Calculated properties

Calculations on mercury(I) iodide (I4/mmm) (under 1 GPa) with rev-vdW-DF2 yield an effective mass of electrons of 0.16 m0.

With PBEsol, we obtain for CsMnSb (P4/nmm) (in the RbMnSb lattice) a computed minimum direct energy gap of 0.514 eV.

Calculations on Co15AgSn4 (P4/mmm) with r2SCAN yield a magnetization M of 1.29 Bohr magnetons per atom.

Calculations on D019 MoCo3 (P6_3/mmc) (ε_biax = -0.5% in the (0001) plane) with LDA yield a magnetization M of 0.00 Bohr magnetons per atom.

With HSE03, we obtain for Sn3SeTe2 (I4/mmm) (at 3 GPa) a computed Eg of 0.00 eV.

Calculations on Pt4Ge (P-1) with optPBE-vdW (remark: doubtful: it includes the strain energy of another functional's geometry) yield a formation energy from the elements of -0.14 eV/atom.

Calculations on zircon scandium orthovanadate (ε_biax = -1.5% in the (110) plane) with PBEsol yield a strain energy Es of 3.759 meV/atom and an average in-plane stress (tensile positive) of -3.376 GPa.

With r2SCAN, we obtain for strontium pyrotantalate (Cmcm) an a-axis lattice constant of 3.964 Å, a b-axis lattice constant of 27.37 Å, a unit-cell parameter c of 5.713 Å, a mass density of 6.956 g/cm3 and an average nearest-neighbour interatomic distance of 2.046 Å. As measured, it has a = 3.938, b = 27.199, c = 5.693 Å (on the paper's own axes).

Calculations on Mn5Ru (Amm2) with r2SCAN (remark: doubtful: a missing or small moment may come from starting with too little spin, or none) yield a formation energy from the elements of 0.45 eV/atom.

With PBEsol, we obtain for VMn3Pd12 (P4/mmm) a magnetization M of 0.82 Bohr magnetons per atom.

Calculations on C17H15NO4 (P1) (-2% biaxial strain in the (001) plane) with LDA yield a computed minimum direct energy gap of 2.250 eV.

Calculations on LaAgIn5 (P4/mmm) (ε_biax = -1.5% in the (001) plane) with r2SCAN yield a strain energy Es of 2.158 meV/atom and an average in-plane stress (tensile positive) of -1.024 GPa.

With vdW-DF, we obtain for InGaB2N4 (P3m1) a cell volume per atom of 10.1 A^3/atom.

Calculations on In5Ga3Se7S (P3m1) (at 2 GPa) with optB88-vdW yield a computed minimum direct energy gap of 0.499 eV.

With PBEsol, we obtain for SrCa4MgS6 (C2/m) a strong-absorption onset (α = 10 μm⁻¹) of 3.267 eV, a R at 589 nm of 19.40 %, a refractive index at a wavelength of 589 nm of 2.574, an extinction coefficient k at 589 nm of 0.000, a refractive index at a wavelength of 193 nm of 2.268 and an extinction coefficient k at 193 nm of 1.793.

Calculations on Hf3MoN3 (R3m) (under 3 GPa) with PBEsol yield a cell volume per atom of 12.3 A^3/atom.

Calculations on InGaAlSb3 (Cm) with HSE06 yield an a-axis lattice constant of 14.72 Å, a b-axis lattice constant of 4.441 Å, a unit-cell parameter c of 6.287 Å, a mass density of 5.153 g/cm3, an average nearest-neighbour interatomic distance of 2.688 Å and a β (conventional cell) of 115.3 °.

With SevenNet-0 (machine-learned potential), we obtain for LuGaB2O6 (R-3) (ε_biax = -1.5% in the (0001) plane) a cell volume per atom of 9.9 A^3/atom.

With PBEsol+D3, we obtain for urea phase IV (CH4N2O) (under 2 GPa) a lowest zone-centre optic mode frequency (negative when imaginary) of 33.49 cm-1.

With DD-PBE0, we obtain for CsNa2PSe4 (I-42m) a computed minimum direct energy gap of 3.319 eV.

Calculations on MgGeBi2 (P4/mmm) with HSE06 (remark: doubtful) yield a density of states N(E) averaged over approximately EF ± 0.2 eV of 0.417 states/eV per atom and an average Fermi velocity of 10.76 10⁵ m/s.

With PBEsol, we obtain for CaAuZn (Pnma) a formation energy from the elements of -0.61 eV/atom.

With OFR2, we obtain for inverse Heusler Mn2CoSi (remark: doubtful) a magnetization M of 0.75 Bohr magnetons per atom.

Calculations on GdAgOSe (P4/nmm) with HSE06 yield a maximum local spin moment of 6.850 μB.